Simulation summary

Task: estimate the revPBE result for monoclinic LaAlSi2O7 (C2).
Answer: electron band mass 0.52 m_e

Q: What does SevenNet-l3i5 (machine-learned potential) give for tetragonal lead titanium zirconium oxide Pb2TiZrO6 (P4/mmm)?
A: The C44 is 69.07 GPa, the VRH Poisson's ratio is 0.293, the speed of sound (longitudinal, polycrystalline) is 5.824 km s⁻¹, the transverse elastic wave velocity in the polycrystal is 3.151 km s⁻¹ and the Debye temperature derived from elastic moduli is 437.6 K.

Q: What does DFT (LDA) give for TaVS5 (Pm) (at 7.5 GPa)?
A: The lattice constant a is 4.496 Å, the b-axis lattice constant is 3.484 Å, the length of lattice vector c is 7.326 Å, the ρ is 5.679 g/cc, the nearest-neighbor distance averaged over all atoms is 2.260 Å and the minimum first-shell coordination distance d_min of S is 2.217 Å.

Task: estimate the HSE06@PBE result for cubic GeHf5N8 (F-43m).
Answer: calculated Eg^dir 1.841 eV

Task: estimate the r2SCAN+SOC result for tetragonal Th-Al compound Th3Al2 (P4/mbm).
Answer: electronic density of states near the Fermi level (within about 0.2 eV) 1.123 states/eV per atom

Q: What does DFT (LDA) give for trigonal MoVS2Te2 (P3m1) (remark: doubtful: it includes the strain energy of another functional's geometry)?
A: The enthalpy of formation is -0.66 eV atom⁻¹.

Task: estimate the PBE+U result for cubic rubidium lithium chromium fluoride Rb2LiCrF6 (Fm-3m).
Answer: largest atomic spin magnetic moment 2.910 μB

Task: estimate the PET-MAD-S 1.6 (machine-learned potential) result for 15R-zinc sulphide (R3m) (external pressure of 3 GPa).
Answer: volume per atom 18.9 Å³ per atom
When ZnS (15-layer polytype, R3m) at ambient pressure is measured, the volume is 19.85 Å³/atom (diffraction).

Task: estimate the SCAN result for orthorhombic SrCaZrMnO6 (Pmmm).
Answer: largest atomic spin magnetic moment 2.659 μB

Q: What does DFT-PBE give for orthorhombic strontium bismuth niobium oxide Sr2BiNbO6 (Pmm2) (in the Ba2BiNbO6 lattice) (remark: doubtful)?
A: The hole conductivity effective mass (directional harmonic mean) is 0.974 m_e.

Q: What does DFT-PBEsol give for FePt2Cu (Pmmm) (+1% uniaxial strain along [010])?
A: The volume per atom is 13.5 Å³ per atom.

Task: estimate the DFT (LDA) result for rhombohedral ordered ZnS0.5Se0.5 (R3m) (ε = +2.25% along [1-100], all other strain components zero).
Answer: calculated Eg^dir 1.024 eV